Computed values

[r2SCAN] MoSi3Tc4 in C2/m: density ρ = 8.81 g/cm^3, energy above the convex hull of competing phases = 30 meV atom⁻¹, E_coh = 6.00 eV per atom, density of states at the Fermi energy = 0.86 per eV per atom
[r2SCAN+rVV10] wurtzite zinc selenide: average volume per atom = 22 A^3/atom [measured: volume 22.39 Å³/atom (diffraction)]
[r2SCAN] HgTlZn10 in I41/amd: density ρ = 8.72 g/cm^3, energy above the convex hull of competing phases = 54 meV atom⁻¹, E_coh = 1.39 eV per atom, density of states at the Fermi energy = 0.23 per eV per atom
[r2SCAN+rVV10] Bi8Sb in P-3m1: ΔHf = 0.1 eV per atom